Computed values

## Mg3Au2Cu [Cmmm], on the lattice of Mg3Ir2Cu
PET-OMat-S (machine-learned potential) results
lowest zone-center optical phonon frequency (negative if imaginary): 55.56 1/cm

## Ca4PbO5 [I4/m]
r²SCAN+rVV10 results
remark: doubtful: it includes the strain energy of another functional's geometry
E$_{form}$: -2.9 eV/atom

## trigonal Al$_2$AsBi$_3$Ga$_2$ [P3m1, trigonal]
PBEsol results
E$_{form}$: 0.0 eV/atom

## Heusler GdInPd$_2$, +1% biaxial strain in the (001) plane
optB88-vdW+U results
cell volume per atom: 20 A^3/atom
experiment: unstrained GdInPd2 (Fm-3m): volume = 19.27 Å³/atom (diffraction)

## WGe2 [I4/mmm], -1% biaxial strain in the (001) plane
SevenNet-l3i5 (machine-learned potential) results
lowest zone-center optical phonon frequency (negative if imaginary): 131.9 1/cm

## cubic MgGa$_3$ intermetallic [Pm$\bar{3}$m, cubic]
HSE06 results
computed bandgap: 0.0 eV

## SnSi2Ge2O9 [C2]
HSE06 results
computed bandgap: 4.7 eV

## LaCuS2 [P3m1], at 1 GPa
r2SCAN results
computed E$_g$^dir: 2.215 eV

## Li2NaTaS4 [P-42m]
PBEsol results
ε(0): 4

## Cd4Hg2S4TeSe [P1]
rev-vdW-DF2 results
remark: doubtful: it includes the strain energy of another functional's geometry
E$_{form}$: -0.4 eV/atom

## cubic iron germanide Fe$_3$Ge [Pm$\bar{3}$m, cubic], +1.6% biaxial strain in the (001) plane
PBEsol results
cell volume per atom: 12 A^3/atom
experiment: unstrained Fe3Ge (P63/mmc): volume = 12.21 Å³/atom (diffraction)

## GaAl4P2As3 [I-4m2], +1.5% uniaxial strain along [110]
r2SCAN results
average transverse strain: -0.467 %

## rhombohedral scandium aluminum nitride ScAlN$_2$ [R$\bar{3}$m, rhombohedral]
PBEsol results
computed E$_g$^dir: 1.443 eV

## triclinic Au$_2$BaSeSiTe$_3$ [P1, triclinic], +0.8% uniaxial strain along [100]
DD-r²SCANH results
computed E$_g$^dir: 1.721 eV

## orthorhombic C$_2$Hf$_3$N$_2$Zr [Pmm2, orthorhombic]
r2SCAN results
mean density of states in a window of roughly ±0.2 eV centred on E$_F$: 0.177 states/eV per atom

## tetragonal LaYAgAl intermetallic [P4mm, tetragonal], on the lattice of LaYAgZn
r2SCAN results
bulk resistivity × MFP, basal plane: 15.52 10⁻¹⁶ Ω m²
out-of-plane (c-axis) ρλ product: 23.88 10⁻¹⁶ Ω m²

## trigonal yttrium scandium sulfide YSc$_2$S$_3$ [P$\bar{3}$m1, trigonal]
RPA@r²SCAN results
remark: doubtful: it includes the strain energy of another functional's geometry
E$_{form}$: -2.2 eV/atom

## hexagonal BrF$_2$Na [P6$_3$/mmc, hexagonal]
PBEsol results
E$_{form}$: -1.7 eV/atom

## monoclinic ordered In<sub>0.25</sub>Ga<sub>0.25</sub>Al<sub>0.5</sub>N [#12], P = 7.5 GPa
DD-RSH-CAM results
computed E$_g$^dir: 4.172 eV

## trigonal C$_2$NNbZr$_2$ [P$\bar{3}$m1, trigonal]
HSE06 results
computed bandgap: 0.0 eV

## orthorhombic cesium scandium telluride CsScTe$_2$ [Ama2, orthorhombic]
B3PW91 results
computed E$_g$^dir: 2.792 eV

## monoclinic barium cadmium tin oxide BaCd$_3$Sn$_2$O$_8$ [Pm, monoclinic]
r²SCAN+D3(BJ) results
remark: doubtful
reciprocal of the direction-averaged inverse hole effective mass: 2.564 m0

## tetragonal titanium orthosilicate [I4$_1$/a, tetragonal]
PBEsol+U results
direction-averaged optical dielectric constant: 5.910
mean long-wavelength refractive index: 2.431
optical birefringence (extraordinary minus ordinary): -0.028

## ZrGeO4 [Cmmm], +1.5% biaxial strain in the (001) plane
SG4 results
computed bandgap: 1.3 eV